Q: What does rSCAN give for a freestanding sheet of WS2 (εxx = +6%, other strain components zero, x ∥ shortest lattice vector)?
A: The vacuum work function is 6.03 eV.

Q: What does DFT (PBE) give for B2Te5 (No. 87)?
A: The average volume per atom is 28.7 Å^3/atom.

Task: estimate the DFT (PBE) result for TaSiC2 (No. 186) (ordered P3m1 structure with 50% unlike-atom pairs).
Answer: near-Fermi-level density of states (DOS, window half-width ≈ 0.4 eV) 0.360 states/eV per atom and E_rel (reference: P3m1 ordering, 25% unlike pairs) 84.12 meV atom⁻¹

Task: estimate the rev-vdW-DF2 result for W3O5Se4 (No. 38) (at a pressure of 2 GPa).
Answer: longest W–X distance (X = first-shell neighbor) 1.938 Å and ΔV/V -5.527 %

Q: What does DFT-LDA give for Ta2O5 (No. 59)?
A: The mass density is 7.706 g cm⁻³, the average nearest-neighbor distance is 1.925 Å, the length of lattice vector a is 3.821 Å, the unit-cell parameter b is 12.95 Å, the lattice parameter c is 3.848 Å and the minimum pair distance r_min around Ta sites is 1.895 Å.
Experimentally, Ta2O5 (β (orthorhombic)) has a density of 8.18 g/cm³ (296 K).

Q: What does DFT (PBE) give for Cu2SiO4 (No. 141) (uniaxial strain ε = +1.5% along [001])?
A: The magnetic moment per atom is 0.28 Bohr magnetons per atom.

Task: estimate the HSE06@PBE result for Cd4SSeTe2 (No. 156) ((0001)-plane biaxial strain: +1.5%).
Answer: computed band gap 0.88 eV

Q: What does DFT (PBEsol) give for ordered NiGe0.5Si0.5 (No. 31) (biaxially strained by +3% in the (001) plane, cell otherwise fixed)?
A: The computed band gap is 0.00 eV.

Task: estimate the r2SCAN+rVV10 result for Zr3Ti3C2N4 (No. 8) (uniaxial strain ε = +2% along [010]).
Answer: near-Fermi-level density of states (DOS, window half-width ≈ 0.4 eV) 0.336 states/eV per atom

Task: estimate the PBE+D3(BJ) result for InGa3Te2Se2 (No. 156) (uniaxial strain ε = -2% along [0001]).
Answer: length of lattice vector a 4.008 Å, lattice parameter c 16.02 Å, mass density 5.491 g cm⁻³, average nearest-neighbor distance 2.571 Å, smallest first-neighbour distance of gallium 2.438 Å and longest Ga–X distance (X = first-shell neighbor) 2.649 Å

Q: What does PET-OMat-S (machine-learned potential) give for BaCrS2 (P4/nmm)?
A: The average volume per atom is 24.6 Å^3/atom.

Task: estimate the DFT (PBEsol) result for NiAs-type MoN (No. 194) (uniaxial strain ε = +1.2% along [0001]).
Answer: average volume per atom 9.8 Å^3/atom
Experiment gives unstrained MoN (P63mc) a volume of 10.01 Å³/atom (diffraction).

Task: estimate the DFT (PBEsol) result for Li4AuCuSb2 (No. 160) ((0001)-plane biaxial strain: +3%).
Answer: lowest ω_opt(Γ) (< 0 if imaginary) 32.93 cm^-1

Q: What does DFT (PBE) give for wurtzite MgS (No. 186) (remark: without LO-TO splitting)?
A: The top zone-centre optical mode is 328 cm^-1.
Experimentally, MgS (Fm-3m) has a highest zone-centre phonon of 240 cm⁻¹ (infrared spectroscopy).

Q: What does rev-vdW-DF2 give for MgPbO2 (P4mm)?
A: The heat of formation is -1.80 eV per atom.

Q: What does DFT (PBE) give for TiPt3Si3Ge (No. 6) (uniaxial strain ε = +1% along [010])?
A: The average volume per atom is 16.0 Å^3/atom.